Simulation summary

Lu (space group P63/mmc)
functional: DFT-PBEsol
DOS within ~0.2 eV of E$_{F}$: 1.633 states/eV per atom
avg. Fermi velocity v$_{F}$: 3.056 10⁵ m/s

Hg$_{2}$STe (space group P3m1, No. 156)
functional: DFT-PBEsol
compression modulus: 48 GPa

cubic perovskite CdCsBr$_{3}$ (space group Pm$\bar{3}$m, No. 221)
functional: DFT-r2SCAN
V/N: 34.2 Å3/atom
observed: volume = 30.28 Å³/atom (diffraction)

TiPbO$_{4}$ (space group Cmmm, No. 65)
functional: DFT-PBE
E$_{form}$: -1.84 eV per atom

MoB$_{2}$ (space group P6$_{3}$/mmc, No. 194)
functional: DFT-r2SCAN
calculated energy gap: 0.00 eV
observed: MoB2 (hexagonal, P6/mmm): band gap = 0 eV (metallic, no gap)

Sr2InVO6 (space group Fm-3m), +1.5% shear strain between [110] and [001]
functional: DFT-r2SCAN
remark: doubtful
average electron effective mass: 2.30 m_0

ZnMgTe$_{2}$ (space group P$\bar{4}$m2, No. 115), +2.4% biaxial strain in the (110) plane
functional: DFT (LDA)
hole conductivity effective mass (directional harmonic mean): 0.243 m_0

rock-salt TaC (space group Fm-3m)
functional: optB88-vdW
V/N: 11.2 Å3/atom
observed: volume = 11.04 Å³/atom (diffraction)

Ga$_{3}$P$_{2}$As (space group P3m1, No. 156)
functional: DFT-HSE06
calculated smallest direct gap: 2.034 eV

SnO, 2D sheet
functional: DFT-PBEsol
remark: doubtful
hole conductivity effective mass (directional harmonic mean): 1.220 m_0

Zr$_{2}$BiNaO$_{6}$ (space group P4/mmm, No. 123)
functional: WC
remark: doubtful
hole conductivity effective mass (directional harmonic mean): 1.639 m_0

Hg$_{5}$PbS$_{3}$Se$_{3}$ (space group Cm, No. 8)
functional: DFT-r2SCAN
V/N: 29.0 Å3/atom

Ta$_{2}$FeBiO$_{8}$ (space group Cm, No. 8), -1% uniaxial strain along [010]
functional: PBE+U
max. atomic spin moment m$_{s}$: 4.224 μ_B

NiPtFe$_{2}$ (space group C2/m, No. 12)
functional: MACE-MPA-0 (machine-learned potential)
V/N: 12.9 Å3/atom

Cu2GaInSe4 (space group I-4), +2.4% biaxial strain in the (001) plane
functional: DFT-PBEsol
E$_{strain}$: 5.586 meV atom⁻¹
average of the two in-plane principal stresses (tension taken as positive): 1.623 GPa

Ta7Co6 (space group R-3m), +1.5% shear strain between [0001] and [11-20]
functional: SevenNet-0 (machine-learned potential)
E$_{strain}$: 0.200 meV atom⁻¹
shear stress component: 0.299 GPa